First-principles data

Q: What does AM05 give for Ba2PbSnO6 (barium lead tin oxide) [P4/mmm] (remark: doubtful)?
A: The mean density of states in a window of roughly ±0.2 eV centred on EF is 0.052 states/eV per atom.

Q: What does PBE give for ordered Hg0.5Zn0.5Te [P3m1] (P3m1 order with 33% unlike pairs)?
A: The formation energy is -0.29 eV atom⁻¹.

Q: What does LDA give for ordered NiGe0.5Si0.5 [Pmn2_1] (-1% biaxial strain in the (001) plane)?
A: The computed bandgap energy is 0.00 eV.

Q: What does SevenNet-0 (machine-learned potential) give for La2TiScO6 (lanthanum titanium scandium oxide) [P4/mmm] (remark: without LO-TO splitting)?
A: The highest optical phonon frequency at Γ is 658 cm⁻¹.

Measurements on YAs (Fm-3m) at ambient pressure find a volume of 24.21 Å³/atom (diffraction).
Task: estimate the PET-OMAD-S (machine-learned potential) result for rock-salt YAs (at 1.5 GPa).
Answer: average volume per atom 23.4 Å^3/atom

Task: estimate the PBEsol result for ordered Mg0.25Zn0.75O [P3m1] (-1% biaxial strain in the (0001) plane) (remark: doubtful).
Answer: static dielectric constant ε0 8.6

Q: What does PBEsol give for YLuH6O6 [P-6]?
A: The reciprocal of the direction-averaged inverse hole effective mass is 0.995 m_e.

Task: estimate the PET-OMat-S (machine-learned potential) result for GeSi5 [P3m1] (on the lattice of SnSi5).
Answer: elastic constant C44 49.94 GPa, VRH Poisson's ratio 0.137, polycrystalline longitudinal elastic wave velocity vl 7.089 km/s, shear sound speed (polycrystalline) 4.597 km/s and elastic Debye temperature θD 530.4 K

Task: estimate the PBEsol result for MnVAsP [P3m1].
Answer: magnetic moment per atom 0.40 μB per atom

Q: What does LDA give for CuI (copper iodide) [P3m1] (remark: doubtful: it includes the strain energy of another functional's geometry)?
A: The energy relative to wurtzite is -8.59 meV per atom.

Q: What does MACE-MPA-0 (machine-learned potential) give for ordered Cd0.5Zn0.5O [P3m1]?
A: The shear modulus (VRH average) is 25.48 GPa, the Hill Young's modulus EH is 70.78 GPa, the elastic constant C11 is 139.3 GPa, the elastic constant C12 is 83.25 GPa, the elastic constant C13 is 85.24 GPa and the elastic constant C33 is 178.7 GPa.

Q: What does PBEsol give for NaCuH2Se2 [C2]?
A: The average volume per atom is 20.8 Å^3/atom.

Task: estimate the PBEsol result for ordered Mg0.75Cd0.25O [Pm-3m] (-0.5% biaxial strain in the (111) plane).
Answer: computed smallest direct gap 2.856 eV

Task: estimate the PET-MAD-S 1.6+D3(BJ) (machine-learned potential) result for ordered W0.25Mo0.75S2 [Pmm2] (+1.5% biaxial strain in the (010) plane).
Answer: average volume per atom 18.3 Å^3/atom

Q: What does PBE give for Dy2Fe3Ni9As7 [P-6] (remark: 4f levels left out)?
A: The computed band gap on the k-point mesh, which may exceed the true gap (0 if below 0.1 eV) is 0.00 eV.

Task: estimate the GW (G₀W₀@PBE) result for ordered Ge0.25Si0.75 [R3m] (+1.2% biaxial strain in the (0001) plane).
Answer: computed bandgap energy 0.95 eV

Task: estimate the PBE result for LuSc2N3 (lutetium scandium nitride) [Immm] (+0.8% uniaxial strain along [001]).
Answer: computed bandgap energy 0.00 eV

Q: What does PBEsol give for In2GeSiO7 [Cm] (-1% biaxial strain in the (001) plane)?
A: The average volume per atom is 12.3 Å^3/atom.

As measured, Bi4Se3 (R-3m) has a volume of 30.08 Å³/atom (diffraction).
Task: estimate the GFN1-xTB (tight binding) result for laitakarite (Bi4Se3).
Answer: average volume per atom 27.4 Å^3/atom

Q: What does MACE-MPA-0 (machine-learned potential) give for ordered Sn0.25Si0.75O2 [C2/m]?
A: The average volume per atom is 9.1 Å^3/atom.

Q: What does LDA give for a two-dimensional structure of GaS (gallium sulfide) (+4.8% biaxial strain in its plane)?
A: The lowest zone-center optical phonon frequency (negative if imaginary) is 67.27 cm⁻¹.

Task: estimate the r²SCAN result for BaHfGe2Cl [Cc] (-1.2% uniaxial strain along [100]).
Answer: mean density of states in a window of roughly ±0.2 eV centred on EF 0.363 states/eV per atom, ΔE vs. the undeformed cell 0.857 meV per atom and uniaxial normal stress (compression negative) -0.704 GPa

Task: estimate the PBE result for GeSiN2O [Cm] (+3% uniaxial strain along [010]).
Answer: a-axis lattice constant 5.615 angstrom, b-axis length 9.442 angstrom, unit-cell parameter c 5.014 angstrom, calculated density 3.617 g/cm³, mean nearest-neighbour (NN) spacing 1.730 angstrom and shortest O nearest-neighbour distance 1.662 angstrom

Task: estimate the PET-OMAD-S+D3(BJ) (machine-learned potential) result for InGa4P5 [I-4m2].
Answer: bulk modulus B 81 GPa